Calculations on Bi₂S₂Se (#166) with rev-vdW-DF2 yield a calculated band gap of 0.5 eV. With LDA, we obtain for antimony sulfobromide (#12) (at a pressure of 2 GPa) a lowest optical phonon at the zone centre (negative if imaginary) of 57.10 cm⁻¹. With MACE-MPA-0 (machine-learned potential), we obtain for LiBeP (#194) a lowest optical phonon at the zone centre (negative if imaginary) of -218.8 cm⁻¹. With HSE06, we obtain for ordered Li₀.₅Na₀.₅AgSe (#164) a calculated smallest direct gap of 0.929 eV. With r2SCAN+rVV10, we obtain for NaMnSb (#129) a net magnetic moment of 0.0 μB/atom. With PET-OMat-S (machine-learned potential), we obtain for ordered In₀.₈Ga₀.₂As (#44) an elastic Debye temperature of 245.9 K. With PBEsol, we obtain for CaY4 (I4/m) a calculated band gap of 0.0 eV. Calculations on Ga3BN4 (P-43m) with PBEsol yield a highest zone-centre vibration of the computed cell of 733.9 cm⁻¹ and an energy of mixing from BN and GaN in the F-43m structure of 190.3 meV/atom. With r2SCAN, we obtain for GaB₂Sb₃ (#156) a lowest optical phonon at the zone centre (negative if imaginary) of 54.01 cm⁻¹. Experimentally, In0.4Ga0.6N (alloy, P63mc) has a band gap of 2.05 eV (film, optical transmission). Calculations on ordered In₀.₄Ga₀.₆N (#160) with PBEsol yield a calculated smallest direct gap of 0.184 eV. Calculations on CaZnSi2 (R-3m) (on the lattice of CaZnGa2) with r2SCAN-L yield a density of states within about 0.2 eV of the Fermi level of 0.422 states/eV per atom and a mean Fermi velocity of 6.243 10⁵ m/s. With r2SCAN, we obtain for CsZnAgSe₂ (#67) a mean electron effective mass of 0.28 m_e.